DFT results

tetragonal K₂Na₄MnCl₈ (I4/mmm, no. 139) | PET-OMat-S (machine-learned potential) | G_Hill 11.65 GPa | modulus of elasticity (Hill average) 28.99 GPa | largest normal-mode wavenumber at the simulation cell's Brillouin-zone center 220.6 cm^-1 | alloy formation enthalpy from the Fm-3m parent compounds Na₆MnCl₈ and K₆MnCl₈ 34.85 meV atom⁻¹ | Voigt-Reuss-Hill Poisson ratio ν_VRH 0.244 | longitudinal sound speed in the polycrystalline material 4.115 km s⁻¹
monoclinic W₄TaMo₃ (Pm, no. 6) | PET-OMat-S (machine-learned potential) | G_Hill 90.96 GPa | modulus of elasticity (Hill average) 244.2 GPa | largest normal-mode wavenumber at the simulation cell's Brillouin-zone center 251.0 cm^-1 | alloy formation enthalpy from the Ama2 parent compounds WMo and WTa -10.48 meV atom⁻¹ | Voigt-Reuss-Hill Poisson ratio ν_VRH 0.342 | longitudinal sound speed in the polycrystalline material 5.008 km s⁻¹
rhombohedral CdSnPAs (R3m, no. 160) | PET-OMat-S (machine-learned potential) | G_Hill 13.77 GPa | modulus of elasticity (Hill average) 37.59 GPa | single-crystal elastic constant C11 67.09 GPa | single-crystal elastic constant C12 45.63 GPa | single-crystal elastic constant C13 28.45 GPa | single-crystal elastic constant C33 77.98 GPa
zinc-blende CdS (F-43m) | DFT (PBE) | G_Hill 17.39 GPa | modulus of elasticity (Hill average) 47.11 GPa | single-crystal elastic constant C11 66.83 GPa | single-crystal elastic constant C12 47.53 GPa | single-crystal elastic constant C44 25.78 GPa | Voigt-Reuss-Hill Poisson ratio ν_VRH 0.354; vs experiment: CdS (P63mc): shear modulus 15 GPa; CdS (hexagonal, P63mc): Young's modulus 42 GPa (polycrystal, 293 K), Poisson's ratio 0.38 (293 K, polycrystal average from single-crystal data)
InN | DFT (PBE) (remark: doubtful) | G_Hill 50.90 GPa | modulus of elasticity (Hill average) 134.0 GPa | single-crystal elastic constant C11 196.3 GPa | single-crystal elastic constant C12 95.57 GPa | single-crystal elastic constant C13 76.55 GPa | single-crystal elastic constant C33 206.0 GPa; vs experiment: C12 104 GPa (298 K); InN (P63mc): C11 225 GPa (film, grazing-incidence inelastic x-ray scattering), C13 108 GPa (film, grazing-incidence inelastic x-ray scattering), C33 265 GPa (film, grazing-incidence inelastic x-ray scattering)
monoclinic ordered Na₀.₅Li₀.₅BO₂ (Pc, no. 7) | SevenNet-l3i5 (machine-learned potential) | G_Hill 23.05 GPa | modulus of elasticity (Hill average) 56.98 GPa | largest normal-mode wavenumber at the simulation cell's Brillouin-zone center 1441 cm^-1 | Voigt-Reuss-Hill Poisson ratio ν_VRH 0.236 | longitudinal sound speed in the polycrystalline material 5.593 km s⁻¹ | speed of sound (shear waves, polycrystal) 3.288 km s⁻¹
bct Si (I4/mmm) | GFN1-xTB (tight binding) | G_Hill 34.81 GPa | modulus of elasticity (Hill average) 90.85 GPa | single-crystal elastic constant C11 120.8 GPa | single-crystal elastic constant C12 52.87 GPa | single-crystal elastic constant C13 49.50 GPa | single-crystal elastic constant C33 157.1 GPa; vs experiment: Si (Fd-3m): shear modulus 64 GPa (300 K); Si (diamond, Fd-3m): Young's modulus 160 GPa
Re2SiGe (P21) | PET-OMAD-S (machine-learned potential) | G_Hill 97.85 GPa | modulus of elasticity (Hill average) 258.1 GPa | Voigt-Reuss-Hill Poisson ratio ν_VRH 0.319 | longitudinal sound speed in the polycrystalline material 5.121 km s⁻¹ | speed of sound (shear waves, polycrystal) 2.642 km s⁻¹ | θD^el 365.3 K
Ti3Zr2N5 (C2/m) | PET-OMat-S (machine-learned potential) | G_Hill 133.5 GPa | modulus of elasticity (Hill average) 339.7 GPa | largest normal-mode wavenumber at the simulation cell's Brillouin-zone center 589.4 cm^-1 | Voigt-Reuss-Hill Poisson ratio ν_VRH 0.273 | longitudinal sound speed in the polycrystalline material 8.347 km s⁻¹ | speed of sound (shear waves, polycrystal) 4.667 km s⁻¹
orthorhombic Cd₃SSeTe (Imm2, no. 44) | PET-OMAD-S (machine-learned potential) | G_Hill 14.90 GPa | modulus of elasticity (Hill average) 40.63 GPa
In4PN3 (P-43m) | r2SCAN meta-GGA | G_Hill 44.76 GPa | modulus of elasticity (Hill average) 118.6 GPa | alloy formation enthalpy from the F-43m parent compounds InP and InN 133.4 meV atom⁻¹ | Voigt-Reuss-Hill Poisson ratio ν_VRH 0.325 | estimated Vickers hardness (empirical correlation) 6.758 GPa | longitudinal sound speed in the polycrystalline material 5.284 km s⁻¹
trigonal BaGa₃Sn₂ (P-3m1, no. 164) | SevenNet-0 (machine-learned potential) | G_Hill 4.20 GPa | modulus of elasticity (Hill average) 12.08 GPa | largest normal-mode wavenumber at the simulation cell's Brillouin-zone center 108.6 cm^-1 | alloy formation enthalpy from the P6/mmm parent compounds BaSn₅ and BaGa₅ 24.58 meV atom⁻¹ | Voigt-Reuss-Hill Poisson ratio ν_VRH 0.438 | longitudinal sound speed in the polycrystalline material 2.515 km s⁻¹
Cu | PET-OMat-S (machine-learned potential) | G_Hill 48.93 GPa | modulus of elasticity (Hill average) 132.0 GPa | single-crystal elastic constant C11 177.9 GPa | single-crystal elastic constant C12 128.9 GPa | single-crystal elastic constant C44 77.52 GPa | Voigt-Reuss-Hill Poisson ratio ν_VRH 0.349; vs experiment: shear modulus 48.3 GPa (293 K, isotropic aggregate), Young's modulus 117 GPa (fcc), C11 170 GPa (fcc), C12 121.4 GPa (A1, single crystal, 298 K, adiabatic), C44 75.3 GPa (cubic, single crystal, 298 K, adiabatic), Poisson's ratio 0.34 (isotropic)
orthorhombic Cd₃CoSeS₃ (Amm2, no. 38) | PET-OMat-S (machine-learned potential) | G_Hill 20.31 GPa | modulus of elasticity (Hill average) 53.96 GPa | largest normal-mode wavenumber at the simulation cell's Brillouin-zone center 273.6 cm^-1 | alloy formation enthalpy from the Amm2 parent compounds Cd₃CoS₄ and Cd₃CoSe₄ 19.82 meV atom⁻¹ | Voigt-Reuss-Hill Poisson ratio ν_VRH 0.328 | longitudinal sound speed in the polycrystalline material 4.080 km s⁻¹
GaAlS3 (C2/m) | DFT (PBEsol) | G_Hill 42.24 GPa | modulus of elasticity (Hill average) 107.5 GPa | Voigt-Reuss-Hill Poisson ratio ν_VRH 0.273 | longitudinal sound speed in the polycrystalline material 6.276 km s⁻¹ | speed of sound (shear waves, polycrystal) 3.507 km s⁻¹
monoclinic ScInGa₂Al₂N₆ (Cm, no. 8) | PET-OMat-S (machine-learned potential) | G_Hill 77.66 GPa | modulus of elasticity (Hill average) 199.8 GPa | largest normal-mode wavenumber at the simulation cell's Brillouin-zone center 711.6 cm^-1 | alloy formation enthalpy from the Cm parent compounds ScGa₃Al₂N₆ and ScIn₃Al₂N₆ 18.51 meV atom⁻¹ | Voigt-Reuss-Hill Poisson ratio ν_VRH 0.286 | longitudinal sound speed in the polycrystalline material 7.325 km s⁻¹
orthorhombic ordered Sn₀.₅Si₀.₅ (Imm2, no. 44) | r2SCAN meta-GGA | G_Hill 32.23 GPa | modulus of elasticity (Hill average) 81.56 GPa | ΔE_mix vs. I4/mmm Si and I4/mmm Sn 114.3 meV atom⁻¹
trigonal Ta₂Nb₄C₃ (P-3m1, no. 164) | SevenNet-l3i5 (machine-learned potential) | G_Hill 83.90 GPa | modulus of elasticity (Hill average) 222.6 GPa | single-crystal elastic constant C11 325.5 GPa | single-crystal elastic constant C12 121.5 GPa | single-crystal elastic constant C13 159.7 GPa | single-crystal elastic constant C33 415.3 GPa
Zr2SnSiO8 (I-4m2) | SevenNet-0 (machine-learned potential) | G_Hill 59.99 GPa | modulus of elasticity (Hill average) 162.3 GPa | single-crystal elastic constant C11 306.1 GPa | single-crystal elastic constant C12 93.35 GPa | single-crystal elastic constant C13 121.1 GPa | single-crystal elastic constant C33 382.9 GPa
monoclinic ordered Sn₀.₃₇₅Si₀.₆₂₅ (Pm, no. 6) | DFT (PBE) | G_Hill 42.03 GPa | modulus of elasticity (Hill average) 103.0 GPa
tetragonal HfNbCN (P4/mmm, no. 123) | PET-OMat-S (machine-learned potential) | G_Hill 143.9 GPa | modulus of elasticity (Hill average) 365.4 GPa | single-crystal elastic constant C11 483.1 GPa | single-crystal elastic constant C12 230.0 GPa | single-crystal elastic constant C13 116.2 GPa | single-crystal elastic constant C33 495.8 GPa
TiTaSiGe (Pmmn) | PET-OMat-S (machine-learned potential) | G_Hill 55.45 GPa | modulus of elasticity (Hill average) 147.5 GPa | largest normal-mode wavenumber at the simulation cell's Brillouin-zone center 382.4 cm^-1
chalcopyrite ZnGeAs₂ (I-42d, no. 122) | r2SCAN meta-GGA | G_Hill 43.94 GPa | modulus of elasticity (Hill average) 109.0 GPa | single-crystal elastic constant C11 110.3 GPa | single-crystal elastic constant C12 49.18 GPa | single-crystal elastic constant C13 50.12 GPa | single-crystal elastic constant C33 109.5 GPa
rhombohedral ordered Mg₀.₅Cd₀.₅In₁.₅Al₀.₅O₄ (R3m, no. 160) | MACE-MPA-0 (machine-learned potential) | G_Hill 54.39 GPa | modulus of elasticity (Hill average) 143.5 GPa | largest normal-mode wavenumber at the simulation cell's Brillouin-zone center 620.9 cm^-1 | alloy formation enthalpy from the R-3m parent compounds Mg₂In₃AlO₈ and Cd₂In₃AlO₈ 9.738 meV atom⁻¹
monoclinic YInSi₂O₇ (C2, no. 5) | SevenNet-l3i5 (machine-learned potential) | G_Hill 57.38 GPa | modulus of elasticity (Hill average) 151.2 GPa | largest normal-mode wavenumber at the simulation cell's Brillouin-zone center 1045 cm^-1 | alloy formation enthalpy from the C2/m parent compounds In₂Si₂O₇ and Y₂Si₂O₇ 6.314 meV atom⁻¹
trigonal ordered Hf₀.₂₅Zr₀.₇₅Se₂ (P-3m1, no. 164) | PET-OMat-S+D3(BJ) (machine-learned potential) | G_Hill 29.14 GPa | modulus of elasticity (Hill average) 70.76 GPa | single-crystal elastic constant C11 114.4 GPa | single-crystal elastic constant C12 24.97 GPa | single-crystal elastic constant C13 14.14 GPa | single-crystal elastic constant C33 58.25 GPa
rhombohedral ordered In₀.₅Ga₀.₅Se (R3m, no. 160) | DFT-LDA | G_Hill 16.62 GPa | modulus of elasticity (Hill average) 42.12 GPa | single-crystal elastic constant C11 84.49 GPa | single-crystal elastic constant C12 24.72 GPa | single-crystal elastic constant C13 13.72 GPa | single-crystal elastic constant C33 32.14 GPa
orthorhombic ordered ZnS₀.₂₅Se₀.₂₅Te₀.₅ (Pmm2, no. 25) | Stillinger-Weber (force field) | G_Hill 32.58 GPa | modulus of elasticity (Hill average) 86.19 GPa | largest normal-mode wavenumber at the simulation cell's Brillouin-zone center 419.1 cm^-1 | Voigt-Reuss-Hill Poisson ratio ν_VRH 0.323 | longitudinal sound speed in the polycrystalline material 4.882 km s⁻¹ | speed of sound (shear waves, polycrystal) 2.497 km s⁻¹
rhombohedral Y₂CdP₂Br₂ (R3m, no. 160) | DFT (PBEsol) | G_Hill 9.35 GPa | modulus of elasticity (Hill average) 25.98 GPa | single-crystal elastic constant C11 66.10 GPa | single-crystal elastic constant C12 43.79 GPa
PdAgCuIn (P3m1) | PET-OMat-S (machine-learned potential) | G_Hill 23.93 GPa | modulus of elasticity (Hill average) 66.00 GPa | single-crystal elastic constant C11 102.1 GPa | single-crystal elastic constant C12 72.20 GPa | single-crystal elastic constant C13 85.91 GPa | single-crystal elastic constant C33 163.5 GPa
orthorhombic ordered Sr₀.₅Ca₂.₅Sn₀.₅Ge₀.₅O (Amm2, no. 38) | SevenNet-0 (machine-learned potential) | G_Hill 30.20 GPa | modulus of elasticity (Hill average) 76.14 GPa | largest normal-mode wavenumber at the simulation cell's Brillouin-zone center 327.9 cm^-1 | alloy formation enthalpy from the P4/mmm parent compounds Sr₆SnGeO₂ and Ca₆SnGeO₂ 3.664 meV atom⁻¹ | Voigt-Reuss-Hill Poisson ratio ν_VRH 0.261 | longitudinal sound speed in the polycrystalline material 5.014 km s⁻¹
cubic ordered Hf₀.₇₅Zr₀.₂₅N (Pm-3m, no. 221) | PET-OMat-S (machine-learned potential) | G_Hill 133.8 GPa | modulus of elasticity (Hill average) 340.9 GPa | single-crystal elastic constant C11 513.3 GPa | single-crystal elastic constant C12 120.9 GPa | single-crystal elastic constant C44 103.1 GPa | Voigt-Reuss-Hill Poisson ratio ν_VRH 0.274